- trigonal calcium zirconate (CaZrO₃) (No. 156), (11-20)-oriented surface, 7.1 Å film: HSE06@PBE E_vac − E_VBM 5.7 eV
- rhombohedral ZnTlAlO₄ (No. 160): PBE a-axis length 3.359 Å, ρ_calc 7.010 g/cm3, average distance from each atom to its closest neighbor 1.980 Å, average distance d_avg from Al to the 5 nearest atoms 1.918 Å
- tetragonal CrAu₄ (No. 87): LDA density of states within about 0.2 eV of the Fermi energy 0.564 states/eV per atom, spin polarisation of the electronic states near the Fermi level 35.27 %, largest atomic spin magnetic moment 3.398 μ_B; vs experiment: ordered moment 3.2 μB (Au4X structure, for Cr, literature magnetic measurement)
- trigonal ordered SnS₁.₅Se₀.₅ (No. 156), gallium dopant on a tin site (next to 6 S), under +1% of biaxial strain in the (0001) plane, 1 in 8: PBE+D3(BJ) a-axis length 3.746 Å, unit cell dimension c 11.18 Å, mean dopant-site bond length (CN = 6) 2.526 Å, atomic volume change ΔΩ/Ω0 -3.987 %
- M'-yttrium tantalate (No. 13), (010)-oriented surface, 10.8 Å film: PBE calculated Eg^dir 4.274 eV; vs experiment: bulk YTaO4 (C2/c): band gap 5.0 eV (transmittance)
- rhombohedral MgNSe₃ (No. 148): rev-vdW-DF2 calculated energy band gap 0.0 eV
- orthorhombic TaMoN₂ (No. 25), oxygen dopant on a nitrogen site (next to 2 Mo and 4 Ta), 6.25% O: LAK density of states within about 0.4 eV of the Fermi energy 0.396 states/eV per atom
- InGaSe3 (R32), Al substituting for Ga, 1 in 6: PET-OMat-S (machine-learned potential) energy of substitution -0.9 eV
- trigonal LiCrPBr (No. 156), (11-20)-oriented surface, 3.5 Å film: PBE vacuum work function 4.8 eV
- cubic manganese thiochromite (MnCr₂S₄) (No. 227), neutral native sulfur interstitial, 28-atom cell: PBE total spin moment ms of the cell 4 μ_B, largest atomic spin magnetic moment 4.221 μ_B
- rhombohedral Ti₂CN (No. 166): PBE a-axis length 3.031 Å, unit cell dimension c 14.88 Å
- CuInAl, (110) film, about 9 Å thick, with Mg for the outermost In: LDA vacuum work function 4.0 eV
- hexagonal MoSiC₂ (No. 186): PBE a-axis length 3.112 Å, unit cell dimension c 11.20 Å
- trigonal lanthanum yttrium oxide (LaYO₃) (No. 164), (11-20)-oriented surface, 5.6 Å film: r2SCAN (remark: doubtful: the cell's symmetry or starting geometry may have kept it from a lower structure) γ_surf 1.3 J/m^2
- hexagonal Tl₃Pb (No. 194), (0001)-oriented surface, 11.2 Å film: rev-vdW-DF2 (remark: doubtful) density of states within about 0.2 eV of the Fermi energy 0.480 states/eV per atom
- tetragonal ordered Ge₀.₅Si₀.₅O₂ (No. 109), (110)-oriented surface, 6.5 Å film: PBE+D3 (remark: doubtful: it includes the strain energy of another functional's geometry) γ_surf 1.1 J/m^2
- ThCr2Si2-type BaRh₂As₂ (No. 139), (101)-oriented surface, 3.8 Å film: r2SCAN vacuum work function 4.3 eV
- Ir2Cu (I4/mcm): PBEsol ΔHf 0.4 eV atom⁻¹
- cubic LiGa₃ (No. 221), (111)-oriented surface, 4.6 Å film: vdW-DF-cx vacuum work function 3.9 eV
- orthorhombic HfZrCN (No. 31), (100)-oriented surface, 4.8 Å film: PBE vacuum work function 3.4 eV
- orthorhombic PdNiGe₂ (No. 31), (100)-oriented surface, 5.3 Å film: PBE γ_surf 1.1 J/m^2
- WC-type molybdenum mononitride, (11-20)-oriented surface, 7.1 Å film: PBE (remark: doubtful: it includes the strain energy of another functional's geometry) γ_surf 1.9 J/m^2
- monoclinic zirconium disulfide (ZrS₂) (No. 14), (001)-oriented surface, 12.4 Å film: PBEsol E_vac − E_VBM 5.4 eV; vs experiment: ZrS2 (P-3m1): ionisation energy 6.9 eV (single crystal, (001) face, photoemission threshold)
- monoclinic BaSeS (No. 9), (010)-oriented surface, 7.4 Å film: PBE E_vac − E_VBM 3.8 eV